First-principles data

With GGA-PBEsol, we obtain for the (001) AuBe surface (P2_13) (7.0 Å film) a work function of 4.94 eV.
With GGA-PBEsol, we obtain for the (110) surface of ZrHfN2 (P4/mmm) (4.5 Å film) a work function of 2.82 eV.
With GGA-PBEsol, we obtain for C substituting for N in a sheet of TiNI (1 in 8) a work function of 5.28 eV.
Calculations on the (100) orthorhombic Ni2Si surface (10.0 Å film) with GGA-PBE yield a work function of 4.66 eV. As measured, Ni2Si (Pnma) has a work function of 4.94 eV.
Calculations on the (110) Ti surface (Fm-3m) (14.3 Å film) with r²SCAN yield a work function of 3.29 eV. Measurements on Ti (hcp, P63/mmc) find a work function of 4.33 eV.
Calculations on the (001) surface of LaMnSi2 (Cmcm) (6.0 Å film) with GGA-PBE yield a work function of 3.53 eV.
Calculations on the (10-10) HfZr2N3 surface (P-3m1) (8.3 Å film) with GGA-PBEsol yield a work function of 3.80 eV.
With GGA-PBEsol, we obtain for boron on a lattice site in a sheet of C (1 in 32) a work function of 5.22 eV.
With GGA-PBEsol, we obtain for a (10-10) slab of CaMg2 (about 11 Å thick) a work function of 3.15 eV.
With LDA, we obtain for the (110) CoNiIn2 surface (P4/mmm) (6.5 Å film) a work function of 4.85 eV.
Calculations on the (11-20) Y3Si2I surface (P-3m1) (6.2 Å film) with GGA-PBEsol yield a work function of 3.52 eV.
With WC, we obtain for the (11-20) Co3ZnSi5 surface (P3m1) (3.8 Å film) a work function of 4.49 eV.
Calculations on an ultrathin sheet of TiS2 (P-3m1) (4 layers) with r²SCAN yield a work function of 5.93 eV.
With GGA-PBE, we obtain for the (0001) BaPb3 surface (R-3m) (14.3 Å film) a work function of 3.21 eV.
Calculations on the (010) Ta2VC3 surface (Immm) (4.4 Å film) with r²SCAN yield a work function of 3.43 eV.
Calculations on the (10-10) TiNi2Al3 surface (P-3m1) (4.8 Å film) with r²SCAN+rVV10 yield a work function of 4.52 eV.
Calculations on the (010) TiMoSi2 surface (P2_1/m) (5.9 Å film) with LDA yield a work function of 4.62 eV.
Calculations on substitutional fluorine on the oxygen site in a sheet of SnO (25% F) with GGA-PBE yield a work function of 2.93 eV.
Calculations on a (100) slab of NbWO4 (about 10 Å thick ({110} on the underlying tetragonal axes), with Se for the outermost O) with r²SCAN yield a work function of 4.68 eV.
Calculations on the (001) B1 GeC surface (19.5 Å film) with LDA yield a work function of 4.80 eV.
Calculations on a (110) film of VFe (about 10 Å thick, with Ti for the outermost V) with GGA-PBE yield a work function of 4.23 eV.
With GGA-PBEsol, we obtain for the (100) facet of VO2(R) (11.3 Å film) a work function of 5.76 eV. In the lab, VO2 (P21/c) shows a work function of 4.81 eV.
With GGA-PBE, we obtain for the (010) TiTaSi4 surface (Amm2) (3.6 Å film) a work function of 4.67 eV.
With HSE, we obtain for the (001) surface of FeSi-type RuSi (P213) (7.0 Å film) a work function of 4.78 eV.
Calculations on a (100) slab of W2Ga5 (about 14 Å thick, with Ge for the outermost Ga) with GGA-PBEsol yield a work function of 4.57 eV.
With r²SCAN, we obtain for the (100) ordered TiGe0.5Si1.5 surface (C2) (8.5 Å film) a work function of 4.24 eV.
Calculations on the (11-20) AgAl surface (R-3m) (7.4 Å film) with optB88-vdW yield a work function of 4.58 eV.
Calculations on the (100) surface of monoclinic CoGe (C2/m) (17.4 Å film) with BLYP yield a work function of 4.20 eV.
With GGA-PBEsol, we obtain for the (001) surface of BaPtAs (P213) (13.4 Å film) a work function of 3.31 eV.
With HSE, we obtain for the (001) OsSbS surface (P2_1/c) (8.7 Å film) a work function of 4.80 eV.
With HSE, we obtain for the (110) Cr3Te4 surface (C2/m) (11.2 Å film) (remark: doubtful: this k-mesh is coarse for a metal) a work function of 5.20 eV. Experimentally, Cr3Te4 (C2/m) has a work function of 5.49 eV (film, 7 nm, synchrotron photoemission).
With rev-vdW-DF2, we obtain for the (0001) V3S4 surface (P6_3/m) (8.0 Å film) a work function of 4.94 eV.